crystal, space group, system, theory, remark, vacuum work function [eV], measured
FeCo2, -, "(0001) film, about 12 Å thick ({111} on the underlying cubic axes), with Pd for the outermost Co", PW91, -, 4.85, -
orthorhombic Fe2N, -, "(0 0 1) facet, film 7.1 angstroms in thickness", PBEsol, -, 3.51, -
Mo, -, "(1 1 0) facet, film 6.7 angstroms in thickness", optB86b-vdW, -, 4.91, work function 4.95 eV ((110) face)
1T-TaS2, -, "nanosheet, 4-layer", LDA, -, 5.35, TaS2 (P-3m1): work function 5.2 eV
MgZnO2, -, "(110) film, about 8 Å thick ({100} on the underlying cubic axes), with Fe for the outermost Zn", PBE, -, 2.57, -
CrB-type ZrSi, -, "(0 1 0) facet, film 5.0 angstroms in thickness", PBE, -, 3.25, -
GaSn, I-4m2, "(100) surface, 8.3 Å film", PBE, -, 3.96, -
B20 MnSi, "P213, No. 198", "(0 0 1) facet, film 4.5 angstroms in thickness", BLYP, -, 3.82, -
VFeCoAl, F-43m, "(110) surface, 7.9 Å film", PBE+rVV10L, -, 4.78, -
Ca3Au, "Pnma, No. 62", "(1 0 0) facet, film 11.7 angstroms in thickness", PBEsol, -, 2.87, -
Co, -, "(111) thin film, thickness ≈ 8 Å", RPBE, -, 4.85, -
ZrTiSi4, "F222, No. 22", "(1 1 0) facet, film 4.3 angstroms in thickness", PBE, doubtful, 3.65, -
PtPd2Bi3, "R-3c, No. 167", "(11-20) facet, film 7.4 angstroms in thickness", PBEsol, -, 4.34, -
MoPb2, "P6222, No. 180", "(0001) facet, film 5.0 angstroms in thickness", r²SCAN, -, 3.79, -
C49 TiSi2, -, "(0 0 1) facet, film 3.6 angstroms in thickness", PBEsol, -, 4.15, TiSi2 (Fddd): work function 4 eV (approximate mid-value of reported values)
face-centered cubic Cd, -, "(1 1 1) facet, film 7.6 angstroms in thickness", PW91, -, 4.09, Cd (P63/mmc): work function 4.1 eV (value at 0 K)
TiPdAlAs, Pmn21, "(100) surface, 3.6 Å film", LDA, -, 4.42, -
Ta2NbSi6, "C222, No. 21", "(0 0 1) facet, film 19.7 angstroms in thickness", PBEsol, -, 4.24, -
W2SnMoS6Se2, -, nanosheet, r²SCAN, doubtful, 5.71, -
Li2Mg, "Cmcm, No. 63", "(1 0 0) facet, film 9.8 angstroms in thickness", r²SCAN, -, 3.52, -
TiSnSe4, "P2/m, No. 10", "nanosheet, 2-layer", LDA, -, 6.03, -
InSe, Pnnm, "(010) surface, 22.1 Å film", r²SCAN, -, 4.31, "InSe (R3m): work function 4.5 eV ((001) face, XPS secondary-electron cutoff)"
fluorite-type CoSi2, Fm-3m, "(111) surface, 15.3 Å film", optB86b-vdW, -, 5.22, CoSi2 (Fm-3m): work function 4.62 eV (polycrystal)
CoNiSi2, P21, "(001) surface, 13.3 Å film", PBEsol, -, 4.84, -
TiNiSi2, Pmmn, "(001) surface, 9.7 Å film", r²SCAN, -, 3.56, -
Ba2PtAuAs2, P-6m2, "(11-20) surface, 4.4 Å film", PBEsol, -, 3.30, -
Bi2Sb2S3Te3, -, "chlorine dopant on a sulfur site (Cl_S) (next to 3 Sb) in a sheet, sublattice concentration 1/6", HSE06, -, 4.48, -
TiMo, "Cmmm, No. 65", "(1 0 0) facet, film 10.9 angstroms in thickness", SCAN, -, 3.72, -
TaSiAs, "P4/nmm, No. 129", "(1 0 0) facet, film 3.5 angstroms in thickness", PBE, -, 4.82, -
CsYAg8, "C2/m, No. 12", "(0 1 0) facet, film 9.4 angstroms in thickness", LDA, -, 3.61, -
ZrReSi, "P-62m, No. 189", "(10-10) facet, film 18.0 angstroms in thickness", PBEsol, -, 4.07, -
TaNbSb2, "Imm2, No. 44", "(1 0 0) facet, film 5.5 angstroms in thickness", PBEsol, -, 4.29, -